First-principles data

compound; symmetry; system; lab value; functional; result
orthorhombic CaCdSb2; Pnma, No. 62; -; -; r2SCAN+rVV10; magnetic moment per atom 0.00 Bohr magnetons per atom
orthorhombic Ca2Os2O7; Imm2, No. 44; -; -; DFT (r2SCAN); magnetic moment per atom 0.00 Bohr magnetons per atom
trigonal Ag2PdI6; P-31m, No. 162; -; -; r2SCAN+rVV10; magnetic moment per atom 0.00 Bohr magnetons per atom
FeBe5; P-3m1; -; -; DFT (r2SCAN); magnetic moment per atom 0.36 Bohr magnetons per atom
tetragonal KPO2F2; P-4, No. 81; -; KPO2F2 (Pnma): volume 15.87 Å³/atom (diffraction); DFT (r2SCAN); mean atomic volume 15.2 Å³/atom
trigonal Zr(HPO3)2; P-3m1, No. 164; -; -; r2SCAN+rVV10; "density 3.08 g/cm³; signed distance to the hull of all other phases (positive above) -19 meV atom⁻¹; cohesive energy 5.50 eV atom⁻¹"
CsSc2InSe4; R-3m; -; -; r2SCAN+rVV10; formation energy -1.61 eV atom⁻¹
spinel Sn2GeN4; -; -; -; hybrid DFT (HSE06); calculated bandgap energy 1.94 eV
monoclinic RuOF3; C2, No. 5; -; -; DFT (r2SCAN); "maximum altermagnetic spin splitting 0.19 eV; avg. altermagnetic splitting ΔE_avg 0.055 eV; energy by which the lowest altermagnetic ordering is favored over its best non-AM competitor 4.4 meV per magnetic atom"
triclinic TaMoO4; P-1, No. 2; -; -; r2SCANh; magnetic moment per atom 0.00 Bohr magnetons per atom
tetragonal HfZn3Ga2; P4/mmm, No. 123; -; -; DFT (r2SCAN); magnetic moment per atom 0.00 Bohr magnetons per atom
Mg3NiO4; Pm-3m; transition: Néel; -; r2SCAN+U+rVV10 fit to orders, Monte Carlo; Néel temperature TN from a fit to the energies of magnetic orderings 354 K